Simulation summary

CaB2HfO6 (R-3c, #167), -3.6% biaxial strain in the (0001) plane, other dimensions held
functional: DFT (PBEsol)
lowest optical phonon frequency at Γ (imaginary shown as negative): 15.79 1/cm
mean electronic dielectric constant ε∞: 3.478
directionally averaged long-wavelength refractive index: 1.865
signed birefringence (nε − nω): -0.103

zinc-blende MgSe
functional: r2SCAN meta-GGA
mass density: 3.275 g/cc
average distance from each atom to its closest neighbor: 2.572 angstrom
a-axis lattice constant: 5.939 angstrom
shortest Mg nearest-neighbor distance: 2.572 angstrom
experiment: MgSe (rock salt, Fm-3m): density = 4.21 g/cm³

CuHg2GaS4 (I-42m)
functional: PET-OMat-S (machine-learned potential)
elastic stiffness coefficient c44: 31.89 GPa
νH: 0.324
longitudinal sound velocity vl (polycrystalline): 3.854 km s⁻¹
polycrystalline shear wave velocity: 1.965 km s⁻¹
elastic Debye temperature θD: 231.3 K

Sr6AsP3 (Cm)
functional: PBEsol+D3
hole effective mass mh* harmonically averaged over directions: 0.329 m₀

GeGa4STe6 (P-3m1, #164)
functional: DFT-LDA
remark: doubtful: it includes the strain energy of another functional's geometry
E_f: -0.16 eV atom⁻¹

InAsO3 (R3m, #160)
functional: DFT (PBEsol)
hole effective mass mh* harmonically averaged over directions: 2.127 m₀
modulus of rigidity (Hill average): 22.90 GPa
VRH-averaged elastic modulus E: 62.90 GPa
elastic stiffness coefficient c11: 156.6 GPa
elastic stiffness coefficient c12: 104.7 GPa

MgGeO3 ilmenite, -0.5% uniaxial strain along [0001]
functional: rigid-ion Morse (force field)
atomic volume: 9.9 Å^3/atom
experiment: unstrained MgGeO3 (R-3): volume = 9.67 Å³/atom (diffraction)

monoclinic Cu2SnS3, -1% uniaxial strain along [001]
functional: DFT (PBEsol)
E(ε) − E(0): 0.486 meV/atom
σ (uniaxial, tension positive): -0.792 GPa

HfRhPdSn (F-43m, #216)
functional: SevenNet-0 (machine-learned potential)
lowest optical phonon frequency at Γ (imaginary shown as negative): 37.17 1/cm

MgPbSeS (P1, #1)
functional: DFT (PBEsol)
remark: doubtful: it relaxed to a cell whose proportions differ from the given one's by over 8%; without LO-TO splitting
ω_max(Γ): 358 1/cm

Ca3Zn5S5Se3 (P3m1, #156)
functional: LAK
remark: doubtful: it includes the strain energy of another functional's geometry
E_f: -1.36 eV atom⁻¹

LiSrCuF6 (P312, #149), +2.25% uniaxial strain along [1-100]
functional: DFT (PBEsol)
computed E_gap: 1.09 eV

LiAuH2 (R-3m, #166), -3% uniaxial strain along [11-20], other dimensions held
functional: HSE06 hybrid DFT
computed E_gap: 0.61 eV

Ba2Ag5LaSe5S (Cm, #8), -1% biaxial strain in the (010) plane
functional: r2SCAN meta-GGA
atomic volume: 25.9 Å^3/atom

AlB3P2As2 (P3m1)
functional: r2SCAN meta-GGA
electronic DOS in a window of about ±0.2 eV centered on the Fermi energy: 0.114 states/eV per atom

Na3As-type K3As
functional: HSE06 hybrid DFT
atomic volume: 37.6 Å^3/atom
experiment: volume = 36.99 Å³/atom (diffraction)

PtAu2 (I4/mmm, #139)
functional: DFT (PBEsol)
atomic volume: 16.3 Å^3/atom

LiSc2BiO6 (R3)
functional: DFT (PBEsol)
remark: doubtful
hole effective mass mh* harmonically averaged over directions: 2.792 m₀

AuZn2AlTe4 (I-42m, #121)
functional: PET-OMat-S (machine-learned potential)
remark: without LO-TO splitting
ω_max(Γ): 299 1/cm

Cd4Zn2S3Se3 (P3m1)
functional: Stillinger-Weber (force field)
B0: 65 GPa

Sn2Pb3S3Se2 (R-3m, #166)
functional: PET-MAD-S 1.6 (machine-learned potential)
remark: without LO-TO splitting
ω_max(Γ): 247 1/cm

TiAl2 (Cmmm, #65)
functional: r2SCAN meta-GGA
a-axis lattice constant: 3.914 angstrom
unit-cell parameter b: 12.08 angstrom
cell length c: 3.990 angstrom
mass density: 3.587 g/cc
average distance from each atom to its closest neighbor: 2.720 angstrom
experiment: a = 3.959, b = 12.094, c = 4.032 Å (diffraction, on the paper's own axes); TiAl2 (I41/amd): density = 3.512 g/cm³ (X-ray density)

NaLiGa2Te4 (I-4)
functional: HSE06 hybrid DFT
remark: without LO-TO splitting
ω_max(Γ): 250 1/cm

Pb4GeSn3 (Amm2, #38), -1.6% biaxial strain in the (010) plane
functional: TASK
electronic DOS in a window of about ±0.2 eV centered on the Fermi energy: 0.124 states/eV per atom